| formula | symmetry | case | method | remark | result | lab value |
|---|---|---|---|---|---|---|
| clean Si0.5Ge0.5(001)-2×1, strained to the lattice of Si (−2.0%) | - | reaction SiH3CH3(g) → SiH2CH3* + H* (dissociative adsorption) at the two atoms of one dimer (bare Si and bare Si), 2.36 nm² cell | RPBE//r²SCAN+rVV10 | r2SCAN+rVV10 missed its lab check on barriers; one random arrangement of the alloy | activation barrier (from the adsorbed state) 0.38 eV; transition-state energy (relative to the separated reactants) 0.42 eV; reverse barrier 1.90 eV; overall barrier (largest rise from any state to a later one) 0.42 eV | - |
| tetragonal (P42/nmc) ZrO2 with Al on 6.25% of the cation sites and compensating vacancies on 1.56% of the O sites | - | clamped to the polar phase's (111) plane at 0% biaxial strain, in its own lowest orientation, one quasi-random Zr30Al2O63 cell | DFT (r2SCAN) | not checked against measurements | mean optical permittivity 4.92 | - |
| gas-phase dissociative electron attachment e⁻ + B(SMe)3 → B(SMe)2 + SMe⁻ | - | - | r²SCAN-D4//ωB97X-D3(BJ) | not checked against measurements | thermochemical threshold energy at 0 K 2.27 eV | - |
| Al₇BN₈ | No. 8 | phosphorus atom occupying an aluminum lattice site, chemically ordered alloy, 4b site, 4 N neighbors, mean bond length 1.88 Å | DD-RSH-CAM | this charge state isn't settled | distance from the P atom to its nearest neighbour, N (charge +2) 1.61 Å; displacement of the P atom from the lattice site (charge +2) 0.15 Å; distance from the P atom to its nearest neighbour, N (charge 0) 1.73 Å; displacement of the P atom from the lattice site (charge 0) 0.21 Å; distance from the P atom to its nearest neighbour, N (charge -2) 1.78 Å; displacement of the P atom from the lattice site (charge -2) 0.64 Å | - |
| amorphous SiO₂ with 4.1 OH/nm² | - | reaction O-H* + CoCp2 → O-Co(C5H5)* + CpH (CoCp2 = bis(cyclopentadienyl)cobalt) at a full inhibitor layer of (dimethylamino)trimethylsilane (bound by SiMe3(NMe2) + H* → SiC3H9* + C2H7N; 2.8 per nm²), slab cell with a surface area of 1.45 nm² | rev-vdW-DF2//r²SCAN+rVV10 | not checked against measurements; one patch of a glass that a learned potential made; the slab has a lower form | reaction energy (from the separated reactants to the separated products) 1.16 eV | - |
| Rh2B | Pnma | - | rev-vdW-DF2 | - | volume 11.5 Å³/atom | - |
| gas-phase dissociative ionization e⁻ + Ir(C5Me5)(CO)2 → Ir(C5Me5)(CO) + CO⁺ + 2 e⁻ | - | - | ωB97M-V//ωB97X-D3(BJ) | not checked against measurements; a ground state's spin is unsure | thermochemical threshold energy at 0 K 16.98 eV | - |
| gaseous ReI5 | - | name: rhenium pentaiodide | ωB97X-D3(BJ) | - | Hirshfeld charge on the Re atom 0.17 e; least positive Hirshfeld charge on one I atom -0.12 e; most positive Hirshfeld charge on one I atom 0.02 e; Hirshfeld spin population on the Re atom 1.50; lowest Hirshfeld spin population on one I atom 0.02; highest Hirshfeld spin population on one I atom 0.22 | - |
| non-centrosymmetric orthorhombic ZrO₂ (Pca2_1) with a cation-site Y fraction of 12.5%, a compensating O-site vacancy fraction of 3.12% and dopant clustering on adjacent sites | - | variable-cell relaxation to zero stress, Zr₂₈Y₄O₆₂ supercell | r²SCAN+rVV10 | the polar phase is strongly distorted | density 5.868 g/cm³; effective polar phonon frequency 274 cm-1 | - |
| Cu | Fm-3m | step along [1-12] on the (110) surface, unreconstructed, one layer high, from the vicinal (7 5 -1) surface with terraces 6.2 Å wide | RPBE on rescaled PBEsol geometries | the same calculation in r2SCAN+rVV10 missed its lab check | step formation energy per period 122 meV; step formation energy per length 27.0 meV/Å | - |
| the reaction CCCC* → 2 C2* on Al-terminated Al3Ta(110) | - | - | harmonic transition-state theory on r²SCAN+rVV10//rev-vdW-DF2 | the same calculation in rev-vdW-DF2 missed its lab check on barriers; a lower minimum than the products' lies just after the saddle | log10 of the backward rate constant in s⁻¹ (300 °C, per site at unit coverages) 9.4 | - |
| bare GaN(10-10) | - | etch step *NH + HF(g) → F (on 1 Ga) + *NH-H (HF splitting its H-F bond; once the site has reacted with 1 HF), 0.99 nm² cell | transition-state theory on HSE06-D3(BJ)//r²SCAN+rVV10 | not checked against measurements; a higher saddle may lie on the way | log10 of the rate of crossing the barrier in s⁻¹ (from the gas at 1 Torr, per free site, 600 °C) 3.7; log10 of the rate constant of crossing the barrier in s⁻¹ (from the adsorbed state, 25 °C) -2.5; log10 of the rate constant of crossing the barrier in s⁻¹ (from the adsorbed state, 250 °C) 4.2; log10 of the rate constant of crossing the barrier in s⁻¹ (from the adsorbed state, 600 °C) 7.8 | - |
| diamond cubic silicon | No. 227 | silver on a lattice site, charge 0, spin 1/2, about Cs symmetry, nucleus: Si with 4 Si at 2.35 to 2.36 Å, 6.71 Å from the atom with the most spin, mean of 2 alike | hybrid DFT (HSE06) | not the lowest state that a search found; not HSE06's ground state; may be spin-contaminated; sensitive to the k-mesh | net spin on the atom (in its Voronoi cell) 0.030 electrons; net s spin on the atom (in its PAW sphere) 0.002 electrons; net p spin on the atom (in its PAW sphere) 0.012 electrons; net d spin on the atom (in its PAW sphere) 0.001 electrons | - |
| reaction intermediate for cleavage of the Ge–O bond in Ge(OGeH₃)(OH)₂-OGeH₃ (GeO₂ cluster model) by HCl in aqueous solution | - | 3 further explicit waters, etchant at 1 mol/L, its parts already together, associative path; at this point: adduct | ωB97M-V/SMD//B3LYP-D4 | - | Ge-O Wiberg bond order (bond to the leaving group) 0.46; intrinsic atomic orbital charge on the central Ge 1.61 e; intrinsic atomic orbital charge on the leaving O -0.78 e; Ge-Cl Wiberg bond order (new bond) 0.56 | - |
| gas-phase reaction Ga(CF3)Cl2 → GaCl2 + CF3 | - | - | a collision-limit estimate on ωB97M-V//PBE0-D3(BJ) | not checked against measurements | log10 of an upper bound on the high-pressure rate constant in s⁻¹ (200 °C) -12.6; log10 of an upper bound on the high-pressure rate constant in s⁻¹ (300 °C) -7.2; log10 of an upper bound on the high-pressure rate constant in s⁻¹ (400 °C) -3.5 | - |
| fcc Al/CsCl-type RhAl interface with (111)/(110) orientation | - | lowest layer listed first, 13 and 7 surface cells matched, strain within 1.3%, close-packed rows parallel | r²SCAN + Landauer transport | this method missed its lab check on sharp joins of pure metals; an idealized interface | specific resistance 1.97 fΩ m²; mean electron reflection probability (incident from the lower Al) 80.0 %; mean electron reflection probability (incident from the upper RhAl) 30.5 %; Landauer conductance per area 0.2805 ×10¹⁵ S/m² | - |
| rock-salt yttrium bismuthide | - | - | DFT (r2SCAN) | without dispersion, so weakly bound layers or chains may lie too far apart | lattice constant a 6.323 Å | a = 6.261 Å |
| Cp adsorbed on Si-terminated TiSi(210) (axes b < c < a) | - | - | rev-vdW-DF2 | this method missed its lab check | formation energy (against CH4(g) and H2(g)) 4.59 eV | - |
| amorphous Ga-Zn oxide (Ga:Zn = 1:1) | - | O atom (neighbours Ga at 1.94 Å (which has 5 O), Ga at 1.97 Å (4 O), Ga at 2.13 Å (5 O), Zn at 2.28 Å (4 O); 1.9 Å from the defect) at an O vacancy (charge +1; the missing O was bonded to 1 Ga and 3 Zn; nearest metals Zn at 1.9 Å, Zn at 2.0 Å, Zn at 2.1 Å, Ga at 2.1 Å and Ga at 3.2 Å) | HSE06 on r²SCAN geometries | a learned potential made the glass; this form is never the stable one in HSE06 | net s spin on the atom (in its PAW sphere) 0.010 electrons; net p spin on the atom (in its PAW sphere) 0.048 electrons | - |
| monoclinic hafnium oxide | No. 14 | phosphorus atom occupying an oxygen lattice site, O site in a shell of 3 Hf, mean radius 2.08 Å, charge states +2 and +1 with net moments of 1 μB and 0 μB respectively, the +1 state being metastable | HISS | it has rearranged away from the named sites; one charge is never the lowest (negative U); this method missed its lab check | transition level above valence band (+2/+1) 3.21 eV; transition level below conduction band (+2/+1) 3.37 eV | - |
| gaseous trihydrido(trimethylamine)aluminium (AlH3(NMe3)) | - | N atom (bonded to 3 C and Al), isolated-molecule calculation | PBEsol ΔSCF on r²SCAN+rVV10 geometries | its lab check passed, but lacked some of these elements | core-level N 1s binding energy (from the vacuum level, calibrated to one measured line) 406.71 eV; core-level N 1s binding-energy shift (relative to N bonded to 3 H in gaseous NH3) 1.19 eV | - |
| interstitial N at the coincidence interface of RuAl(110) with N-terminated TiN(111) | - | 1 solute per 1.64 nm², 13:21 surface unit cell match, twist angle 11.3°, TiN strain 1.7% and -1.2% | DFT (PBEsol) | the same calculation in r2SCAN missed its lab check; an idealized interface, with no sites tried inside the TiN | Rice-Wang change in the work of separation per solute atom (negative if embrittling) (solute on the TiN fracture surface) -0.04 eV | - |
| a-InGaZnO (In:Ga:Zn = 2:1:2) | - | O atom (neighbours Ga at 1.80 Å (which has 4 O), Zn at 1.91 Å (4 O), Zn at 1.94 Å (4 O); 3.54 Å from the defect) at an O vacancy (charge +2; the missing O was bonded to 1 In and 3 Zn; nearest metals Zn at 1.8 Å, Zn at 2.7 Å, In at 3.1 Å, Zn at 3.5 Å and Ga at 3.6 Å), 1 eV broadening, energies calibrated against the measured ZnO peak | LAK with a full core hole on r²SCAN geometries | not checked against measurements; a learned potential made the glass; includes a lasting rearrangement of the glass | peak cross-section of the O K-edge absorption (1st of 3 peaks) 1.00 Mb; peak cross-section of the O K-edge absorption (2nd of 3 peaks) 0.97 Mb; peak cross-section of the O K-edge absorption (3rd of 3 peaks) 0.60 Mb | - |
| dissociation of adsorbed CHNH into adsorbed CH and adsorbed NH on the Ru/Si-terminated (110) surface of CsCl-type RuSi | - | - | harmonic transition-state theory on r²SCAN+rVV10//rev-vdW-DF2 | the same calculation in rev-vdW-DF2 missed its lab check on barriers | log10 of the forward rate constant in s⁻¹ (200 °C) 1.2; log10 of the forward rate constant in s⁻¹ (300 °C) 3.2; log10 of the forward rate constant in s⁻¹ (400 °C) 4.6; log10 of the backward rate constant in s⁻¹ (300 °C, per site at unit coverages) 1.0 | - |
| Σ11 (995)/(-3 -3 13)[1-10] asymmetric tilt grain boundary in fcc Ir | - | - | PBEsol + Landauer transport | the same calculation in r2SCAN missed its lab check | specific resistance 0.519 fΩ m²; mean electron reflection probability (incident from the (995) grain) 49.9 %; mean electron reflection probability (incident from the (-3 -3 13) grain) 52.2 %; Landauer conductance per area 0.9834 ×10¹⁵ S/m² | - |
| splitting of chemisorbed CH₃CH into adsorbed CH₃C and a hydrogen adatom on Si-terminated TaSi₂(101̄2) | - | - | harmonic transition-state theory on r²SCAN+rVV10//rev-vdW-DF2 | the same calculation in rev-vdW-DF2 missed its lab check on barriers | log10 of the forward rate constant in s⁻¹ (200 °C) 9.1; log10 of the forward rate constant in s⁻¹ (300 °C) 9.8; log10 of the forward rate constant in s⁻¹ (400 °C) 10.3; log10 of the backward rate constant in s⁻¹ (300 °C, per site at unit coverages) 6.6 | - |
| amorphous Si₃N₄ with 4.3×10¹⁴ cm⁻² NH₂ and 4.3×10¹⁴ cm⁻² NH | - | bis(ethylcyclopentadienyl)ruthenium adsorbed on a full inhibitor layer of benzoic acid (bound by PhCOOH + NH2* → C7H5O2* + NH3; 4.3 per nm²), 10 Pa gas pressure, 1.16 nm² cell | transition-state theory on rev-vdW-DF2//r²SCAN+rVV10 | not checked against measurements; one patch of a glass that a learned potential made; the slab has a lower form; with estimated vibrations | log10 of the equilibrium fractional coverage by the intact molecule, ignoring reactions (250 °C) -9.0 | - |
| O⁻ production by DEA to gas-phase AsOBr with AsBr as the neutral fragment | - | - | PBE0-D3(BJ)//ωB97X-D3(BJ) | not checked against measurements | thermochemical threshold energy at 0 K 3.56 eV | - |
| Si₂₂C₂₂O₃₃H₆₆ supercell representing low-k OSG (SiCOH) with one terminal methyl per Si | - | one HF molecule, lowest-energy site in one cell, centered 1.72 Å from the nearest atom of the pristine glass, shortest contact H–O 1.62 Å | rev-vdW-DF2 on r²SCAN+rVV10 geometries | not checked against measurements; the glass is a bond-switching model | solution energy (from the free gas, negative if bound) -0.46 eV | - |
| Al_i in amorphous InGaZnO₄ | - | in charge state +3, E_F = (E_VBM + E_CBM)/2, averaged over the most favourable site per cell | HSE06 on r²SCAN geometries | not checked against measurements; a learned potential made the glass | solution energy (against a free Al atom) -10.85 eV | - |
| gaseous Ge(NH2)⁺ | - | singlet, cation of: amidogermanium | ωB97X-D3(BJ) | - | Ge-N distance 1.757 Å | - |
| elementary step CH₃C(CH)NCCH₃* + * → CH₃C(CH)N* + CH₃C* on Si-terminated CoSi₂(111) | - | - | optB88-vdW//rev-vdW-DF2 | not checked against measurements | reaction energy (each species adsorbed separately) 0.26 eV | - |